At the optB88-vdW level, rocksalt titanium nitride in Fm-3m shows a mean density of states in a window of roughly ±0.2 eV centred on EF of 0.436 states/eV per atom and an average Fermi velocity of 6.815 10⁵ m/s.
At the r²SCAN level, tungsten mononitride in P63/mmc shows a mean density of states in a window of roughly ±0.2 eV centred on EF of 0.285 states/eV per atom.
At the r²SCAN level, ordered ZnSe0.4Te0.6 in C2/m shows a mean density of states in a window of roughly ±0.2 eV centred on EF of 0.299 states/eV per atom.
At the PBEsol+SOC level, β-MgPd3 in Pm-3m shows a mean density of states in a window of roughly ±0.2 eV centred on EF of 1.003 states/eV per atom.
At the WC level, Pd5NiGe3 in Amm2 shows a mean density of states in a window of roughly ±0.2 eV centred on EF of 0.242 states/eV per atom.
According to LDA, NiAg2Cu4 in I4mm ((001) biaxial strain, ε = -4.5%) has a mean density of states in a window of roughly ±0.2 eV centred on EF of 0.402 states/eV per atom.
According to GGA-PBEsol, vanadium nitride in Fm-3m (in the unit cell of NbN) has a mean density of states in a window of roughly ±0.2 eV centred on EF of 1.238 states/eV per atom, a near-EF spin polarization of 51.89 % and a largest local spin magnetic moment μ_spin of 0.808 μB.
According to GFN1-xTB (tight binding), TaSi3C4 in P3m1 (uniaxial [0001] strain of -0.8%) has a mean density of states in a window of roughly ±0.2 eV centred on EF of 0.450 states/eV per atom, a strain energy per atom of 0.753 meV atom⁻¹ and a uniaxial tensile stress (negative in compression) of -2.655 GPa.
According to GGA-PBEsol, InAlTe3 in P63/mmc (remark: doubtful) has a mean density of states in a window of roughly ±0.2 eV centred on EF of 0.189 states/eV per atom.
At the GGA-PBEsol level, Ti2MnIr in P4/mmm (in the unit cell of Ti2MnCo) shows a mean density of states in a window of roughly ±0.2 eV centred on EF of 0.211 states/eV per atom and an average Fermi velocity of 4.192 10⁵ m/s.
According to r²SCAN, CuAl7 in C2/m has a mean density of states in a window of roughly ±0.2 eV centred on EF of 0.352 states/eV per atom.
According to PW91, SrSc2PbO6 in P4/mmm (under 3 GPa) has a mean density of states in a window of roughly ±0.2 eV centred on EF of 0.985 states/eV per atom.
At the GGA-PBEsol level, ScTi6V in P-6m2 shows a mean density of states in a window of roughly ±0.2 eV centred on EF of 1.124 states/eV per atom.
According to rev-vdW-DF2, SnMoSe4 in P-6m2 (-1% biaxial strain in the (0001) plane) has a mean density of states in a window of roughly ±0.2 eV centred on EF of 0.353 states/eV per atom, a strain energy per atom of 1.262 meV atom⁻¹ and a mean in-plane stress σ∥ (positive = tensile) of -1.202 GPa.
According to WC, CoNi2GeAl2 in P4mm has a mean density of states in a window of roughly ±0.2 eV centred on EF of 0.493 states/eV per atom, a near-EF spin polarization of -5.26 % and a largest local spin magnetic moment μ_spin of 0.605 μB.
According to LAK, Pd in Fm-3m (at 20 GPa) has a mean density of states in a window of roughly ±0.2 eV centred on EF of 1.958 states/eV per atom, an average Fermi velocity of 2.947 10⁵ m/s, a Drude plasma energy ħω_p averaged over directions of 7.361 eV and a bulk resistivity × MFP, directional mean of 4.619 10⁻¹⁶ Ω m². Measurements on Pd (Fm-3m) at ambient pressure find a plasma energy of 5.46 eV (Drude fit by eye to infrared optical constants).
According to GGA-PBE, Ru3Cu in Pmm2 has a mean density of states in a window of roughly ±0.2 eV centred on EF of 1.242 states/eV per atom and an average Fermi velocity of 2.798 10⁵ m/s.
According to GGA-PBEsol, BaPt2 in Fd-3m has a mean density of states in a window of roughly ±0.2 eV centred on EF of 0.545 states/eV per atom, a VRH shear modulus G of 49.39 GPa, a Hill Young's modulus EH of 130.9 GPa, an elastic stiffness coefficient c11 of 181.0 GPa, an elastic stiffness coefficient c12 of 96.93 GPa and an elastic stiffness coefficient c44 of 55.00 GPa.
According to optB86b-vdW, rhodium diselenide in P63/mmc has a mean density of states in a window of roughly ±0.2 eV centred on EF of 0.742 states/eV per atom.
At the GGA-PBEsol level, CrMnTe2 in Pmma (orthorhombic Pmma input geometry) shows a mean density of states in a window of roughly ±0.2 eV centred on EF of 0.659 states/eV per atom, a near-EF spin polarization of -9.11 % and a largest local spin magnetic moment μ_spin of 3.532 μB.
According to LDA, LiInO2 in P4/mmm (at 15 GPa) has a mean density of states in a window of roughly ±0.2 eV centred on EF of 0.059 states/eV per atom.
At the LDA level, nickel in Fm-3m shows a mean density of states in a window of roughly ±0.2 eV centred on EF of 1.683 states/eV per atom, an average Fermi velocity of 2.818 10⁵ m/s, a near-EF spin polarization of -78.92 % and a largest local spin magnetic moment μ_spin of 0.630 μB. In the lab, it shows an ordered moment of 0.62 μB (for Ni, neutron scattering).
According to optB88-vdW, SnSi2Ge3 in P3m1 (-1% uniaxial strain along [0001]) has a mean density of states in a window of roughly ±0.2 eV centred on EF of 0.028 states/eV per atom.
At the r²SCAN level, FeNi2Ge in P4/mmm (+2% biaxial strain in the (001) plane) (remark: not the ground state) shows a mean density of states in a window of roughly ±0.2 eV centred on EF of 0.681 states/eV per atom, an average Fermi velocity of 3.718 10⁵ m/s, a near-EF spin polarization of -34.26 % and a largest local spin magnetic moment μ_spin of 2.870 μB.
At the GGA-PBE level, PtPd2 in P-3m1 shows a mean density of states in a window of roughly ±0.2 eV centred on EF of 1.929 states/eV per atom and an average Fermi velocity of 3.109 10⁵ m/s.
According to LDA (VWN), HfNi2Si2 in I4/mmm (under 3 GPa) has a mean density of states in a window of roughly ±0.2 eV centred on EF of 0.525 states/eV per atom.
According to PW91, Ta2VC2Si in I4mm has a mean density of states in a window of roughly ±0.2 eV centred on EF of 0.396 states/eV per atom.
According to optB88-vdW, GaY2BSb4 in Pm has a mean density of states in a window of roughly ±0.2 eV centred on EF of 0.293 states/eV per atom.
According to GGA-PBEsol, Ti2WSi2Ge4 in C2 (+2.4% strain along [010], no Poisson relaxation) has a mean density of states in a window of roughly ±0.2 eV centred on EF of 0.313 states/eV per atom, a strain energy per atom of 7.514 meV atom⁻¹ and a uniaxial tensile stress (negative in compression) of 6.725 GPa.
According to GGA-PBEsol, AlB2-type tantalum diboride in P6/mmm has a mean density of states in a window of roughly ±0.2 eV centred on EF of 0.320 states/eV per atom, an average Fermi velocity of 8.923 10⁵ m/s, a VRH shear modulus G of 210.4 GPa, a Hill Young's modulus EH of 517.6 GPa, an elastic stiffness coefficient c11 of 620.5 GPa and an elastic stiffness coefficient c12 of 159.8 GPa. Experiment gives it a shear modulus of 228 GPa (powder) and a Young's modulus of 551 GPa (powder).
According to r²SCAN, PtInTl in F-43m has a mean density of states in a window of roughly ±0.2 eV centred on EF of 0.439 states/eV per atom and an average Fermi velocity of 9.320 10⁵ m/s.
At the GGA-PBE level, hexagonal close-packed zinc (uniaxial [0001] strain of -1%) shows a mean density of states in a window of roughly ±0.2 eV centred on EF of 0.179 states/eV per atom and an average Fermi velocity of 14.62 10⁵ m/s.